First-principles data

* CoCrCl6 (No. 148): AM05 calculated band gap 0.00 eV
* CrC (Fm-3m): LDA net magnetic moment 0.27 μB per atom
* RbAuTeSe2 (No. 15): PBEsol formation energy -0.43 eV per atom
* Mg2CrTaN4 (No. 10), uniaxial [100] strain of -1.5%: SevenNet-0 (machine-learned potential) volume 10.3 Å³ per atom
* CsCN (cesium cyanide) (No. 59): r²SCAN elastic Debye temperature 108.3 K
* In2GaP2As (Immm), at 20 GPa: PBEsol volume 16.8 Å³ per atom
* MgHg5S2Te4 (No. 156), +2.4% (0001) biaxial strain, out-of-plane dimension fixed: PET-MAD-S 1.6+D3(BJ) (machine-learned potential) energy relative to the unstrained cell 10.33 meV/atom, mean in-plane stress, positive in tension 2.086 GPa
* Rb2KI3Br6 (No. 12): mBEEF mean electron effective mass 1.05 electron masses
* W2Co3Al (No. 123), lattice parameters set to Ti2Co3Al values: PBEsol+SOC density of states within about 0.2 eV of the Fermi level 1.225 states/eV per atom, largest spin moment on one atom 1.360 μB, largest orbital moment on one atom, in size 0.116 μB
* In2Te3 (indium(III) telluride) (No. 70): r²SCAN (remark: doubtful: it includes the strain energy of another functional's geometry) formation energy -0.34 eV per atom [experiment: In2Te3 (F-43m): formation enthalpy -47 kcal/mol (298 K)]
* Ti2SiGeO8 (No. 119): PBEsol volume 10.1 Å³ per atom
* Ca2BiI (No. 166): LDA bulk modulus 31 GPa
* Pd6AuCu2Sn3 (No. 47), biaxial ε∥ = -1.5%, (010) plane: r²SCAN lowest optical phonon at the zone centre (negative if imaginary) 55.26 cm⁻¹
* CaIn2GeO6 (No. 146), ordered, space group R3, 60% unlike pairs: MACE-MPA-0 (machine-learned potential) transverse speed of sound in a polycrystal 3.169 km/s, elastic Debye temperature 442.8 K
* Mg4SSe2Te (No. 21), uniaxial [001] strain of +0.8%: PET-OMat-S (machine-learned potential) volume 27.6 Å³ per atom
* Ca3ScAu4 (No. 123), biaxial ε∥ = -1.5%, (001) plane: r²SCAN (remark: doubtful) energy relative to the unstrained cell 2.712 meV/atom
* NaCl3 (sodium trichloride) (No. 166), uniaxial [1-100] strain of -1%: PET-OMat-S (machine-learned potential) energy relative to the unstrained cell -0.006 meV/atom, uniaxial stress, positive in tension -0.020 GPa
* Ca2Ta2O7 (calcium pyrotantalate) (No. 227), under uniaxial strain of +1% in the [110] direction, other dimensions fixed: MVS hole mass (harmonic mean over directions) 1.727 m_e
* CsNaBi2Ti4O12 (No. 38), biaxial ε∥ = -1%, (001) plane: HSE06 volume 14.0 Å³ per atom
* Pd8Ag (No. 139): PBEsol bulk modulus 193 GPa
* C8H12S4 (No. 2): vdW-DF-cx hole mass (harmonic mean over directions) 1.980 m_e
* Eu2STe (P4/mmm), +3% uniaxial strain along [100]: PBEsol volume 28.6 Å³ per atom
* AgAs2BiSe6, atomically thin sheet, lattice parameters set to AgP2BiSe6 values: LDA mean electron effective mass 0.10 electron masses
* CO2 (carbon dioxide) (No. 166), under an applied pressure of 1.5 GPa: HSE06+D3 median energy of the optical transitions 11.73 eV
* Pb3CdS3Se (No. 160): PET-OMAD-S (machine-learned potential) formation energy -0.53 eV per atom
* SrCd2Br6 (No. 12): LC-ωPBE calculated band gap 8.67 eV
* MgZnAl4Se8 (No. 160): MACE-MPA-0 (machine-learned potential) volume 22.4 Å³ per atom
* NbVRu3Pb2 (No. 160), lattice parameters set to NbVRu3Ge2 values: TPSS density of states within about 0.2 eV of the Fermi level 0.092 states/eV per atom
* C6H4F8N2O6 (No. 2), biaxial ε∥ = -0.8%, (100) plane: PET-OMat-S+D3(BJ) (machine-learned potential) volume 11.2 Å³ per atom [experiment: unstrained C6H4F8N2O6 (P-1): volume 11.69 Å³/atom (293 K, diffraction)]
* BaCoGa6 (P4/mmm), at 15 GPa: HSE06 density of states within about 0.2 eV of the Fermi level 0.256 states/eV per atom
* NbCu7 (No. 225): r²SCAN+rVV10 net magnetic moment 0.23 μB per atom
* Cs2InF5 (P4/mmm), +0.75% biaxial strain in the (001) plane: HSE06 calculated smallest direct gap 7.029 eV